We ran HSE06 on Al substituting for Ga (next to 2 As and 2 Se) in AgGa3As2Se2 (space group P-4m2) (1 in 12) and found that its calculated largest eigenvalue gap in the neighborhood of the Fermi level is 1.051 eV and its calculated occupied-unoccupied gap is 1.051 eV.

We ran HSE06 on Br_O in hexagonal perovskite BaNiO3 (5.56% Br-doped) and found that its calculated largest eigenvalue gap in the neighborhood of the Fermi level is 1.438 eV, its calculated occupied-unoccupied gap is 0.569 eV, its M_tot per cell is 1 μ_B and its largest on-site spin moment is 0.551 μ_B.

When neutral Sc_i in trigonal I1 O6 Pb1 Sc1 (space group No. 149) (27-atom supercell) is calculated with HSE06, the calculated largest eigenvalue gap in the neighborhood of the Fermi level is 1.089 eV, the calculated occupied-unoccupied gap is 1.067 eV, the M_tot per cell is 1 μ_B and the largest on-site spin moment is 0.145 μ_B.

When In substituting for Te in KTeOF3 (space group P21) (12.5% In) is calculated with HSE06 (remark: doubtful), the calculated largest eigenvalue gap in the neighborhood of the Fermi level is 3.476 eV.

When cubic Fe1 I1 K2 O6 (space group No. 225) is calculated with r2SCANh (remark: not the ground state), the calculated largest eigenvalue gap in the neighborhood of the Fermi level is 1.478 eV, the calculated occupied-unoccupied gap is 1.478 eV and the largest on-site spin moment is 4.158 μ_B.

When Ga substituting for Al (6-fold site) in sillimanite (Al2SiO5) (space group Pnma) (1 in 8) is calculated with HSE06, the calculated largest eigenvalue gap in the neighborhood of the Fermi level is 6.791 eV and the calculated occupied-unoccupied gap is 6.791 eV. Experiment gives undoped Al2SiO5 (Pnma) a band gap of 9.1 eV (single crystal, XPS valence edge plus core-level electron energy loss onset).

When neutral Mo_Cu in tetragonal Cu2 Mo1 Te4 (space group No. 82) (35-atom supercell) is calculated with DD-RSH-CAM, the calculated largest eigenvalue gap in the neighborhood of the Fermi level is 0.856 eV, the calculated occupied-unoccupied gap is 0.856 eV, the M_tot per cell is 1 μ_B and the largest on-site spin moment is 0.801 μ_B.

When Pt_Ni in rhombohedral F6 Ni1 Pd1 (space group No. 148) (1 out of 4) is calculated with LDA, the calculated largest eigenvalue gap in the neighborhood of the Fermi level is 0.252 eV and the calculated occupied-unoccupied gap is 0.000 eV.